First-principles data

Formula & Space group & System & expt. & Method & Remark & Result \\
\hline
CdAs₂O₆ (cadmium metaarsenate) & P-31m, trigonal & lattice parameters set to MnAs₂O₆ values & - & PET-OMat-S (machine-learned potential) & - & shear modulus (Hill average) 73.27 GPa; Young's modulus (Hill average) 191.8 GPa; elastic constant C11 353.8 GPa; elastic constant C12 157.3 GPa; elastic constant C13 95.01 GPa; elastic constant C33 194.7 GPa \\
HfSiC2 & R3m & - & - & PET-MAD-S 1.6 (machine-learned potential) & doubtful: the cell is unstable against strain in DFT & shear modulus (Hill average) 61.85 GPa; Young's modulus (Hill average) 164.2 GPa; elastic constant C11 280.3 GPa; elastic constant C12 85.52 GPa; elastic constant C13 91.11 GPa; elastic constant C33 340.9 GPa \\
Fe₂PtNi₂ & I4mm, tetragonal & - & - & PET-OMat-S (machine-learned potential) & - & shear modulus (Hill average) 86.02 GPa; Young's modulus (Hill average) 224.2 GPa; elastic constant C11 342.5 GPa; elastic constant C12 78.29 GPa; elastic constant C13 151.2 GPa; elastic constant C33 262.8 GPa \\
Ti₃Mo₃C₂O₄ & P-3m1, trigonal & - & - & PET-OMAD-S (machine-learned potential) & - & shear modulus (Hill average) 100.1 GPa; Young's modulus (Hill average) 265.8 GPa; elastic constant C11 361.5 GPa; elastic constant C12 163.7 GPa; elastic constant C13 217.8 GPa; elastic constant C33 413.2 GPa \\
Mg3ZnO4 & P4/mmm & - & - & MACE-MPA-0 (machine-learned potential) & - & shear modulus (Hill average) 97.55 GPa; Young's modulus (Hill average) 241.7 GPa; energy relative to the P3m1 structure -26.94 meV/atom; Poisson's ratio (Hill average) 0.239; longitudinal speed of sound in a polycrystal 8.147 km/s; transverse speed of sound in a polycrystal 4.771 km/s \\
Sn₃S₂Se & P-3m1, trigonal & - & - & MACE-MPA-0 (machine-learned potential) & - & shear modulus (Hill average) 20.09 GPa; Young's modulus (Hill average) 53.52 GPa; elastic constant C11 78.37 GPa; elastic constant C12 34.99 GPa; elastic constant C13 45.69 GPa; elastic constant C33 69.37 GPa \\
AuSbS₂ & R-3m, rhombohedral & - & - & PET-OMAD-S (machine-learned potential) & - & shear modulus (Hill average) 10.31 GPa; Young's modulus (Hill average) 29.81 GPa; elastic constant C11 123.5 GPa; elastic constant C12 92.28 GPa; elastic constant C13 71.50 GPa; elastic constant C33 106.1 GPa \\
CaAg4Sb2 & R-3m & - & - & MACE-MPA-0 (machine-learned potential) & - & shear modulus (Hill average) 11.26 GPa; Young's modulus (Hill average) 31.39 GPa; elastic constant C11 90.20 GPa; elastic constant C12 50.10 GPa; elastic constant C13 26.60 GPa; elastic constant C33 69.65 GPa \\
GaBP2 & P3m1 & - & - & DFT (PBEsol) & - & shear modulus (Hill average) 81.89 GPa; Young's modulus (Hill average) 197.4 GPa; elastic constant C11 218.3 GPa; elastic constant C12 52.03 GPa; elastic constant C13 40.66 GPa \\
O'3-sodium nickel oxide & C2/m, monoclinic & - & ordered moment 1 μB (monoclinic Jahn-Teller distorted layered structure, powder, for Ni, neutron diffraction) & DFT (PBE) & - & shear modulus (Hill average) 63.74 GPa; Young's modulus (Hill average) 159.8 GPa; largest spin moment on one atom 0.710 μB; Poisson's ratio (Hill average) 0.253; longitudinal speed of sound in a polycrystal 6.472 km/s; transverse speed of sound in a polycrystal 3.720 km/s \\
InGaAs2 & Cm & - & - & MACE-MPA-0 (machine-learned potential) & - & shear modulus (Hill average) 24.37 GPa; Young's modulus (Hill average) 63.76 GPa; Poisson's ratio (Hill average) 0.308; Vickers hardness (empirical estimate) 3.680 GPa; longitudinal speed of sound in a polycrystal 4.111 km/s; transverse speed of sound in a polycrystal 2.165 km/s \\
Nb4Zn3Ga6Si3 & Pmm2 & - & - & PET-OMat-S (machine-learned potential) & - & shear modulus (Hill average) 71.98 GPa; Young's modulus (Hill average) 180.9 GPa \\
VSiC₂ & P6₃mc, hexagonal & - & - & PET-OMAD-S (machine-learned potential) & - & shear modulus (Hill average) 99.48 GPa; Young's modulus (Hill average) 256.9 GPa; elastic constant C11 374.1 GPa; elastic constant C12 124.2 GPa; elastic constant C13 121.3 GPa; elastic constant C33 365.6 GPa \\
ScAuAl & F-43m, cubic & - & - & MACE-MPA-0 (machine-learned potential) & - & shear modulus (Hill average) 21.15 GPa; Young's modulus (Hill average) 57.50 GPa; elastic constant C11 96.58 GPa; elastic constant C12 54.12 GPa; elastic constant C44 21.09 GPa; Poisson's ratio (Hill average) 0.360 \\
HgH₂ (mercury dihydride) & P4₂/mnm, tetragonal & - & - & PET-MAD-S 1.6 (machine-learned potential) & - & shear modulus (Hill average) 2.78 GPa; Young's modulus (Hill average) 7.19 GPa; elastic constant C11 5.78 GPa; elastic constant C12 4.75 GPa; elastic constant C13 6.11 GPa; elastic constant C33 12.41 GPa \\
VCo₂Pb & Fm-3m, cubic & - & - & PET-OMat-S (machine-learned potential) & - & shear modulus (Hill average) 33.80 GPa; Young's modulus (Hill average) 94.02 GPa; elastic constant C11 163.3 GPa; elastic constant C12 133.3 GPa; elastic constant C44 57.70 GPa; Poisson's ratio (Hill average) 0.391 \\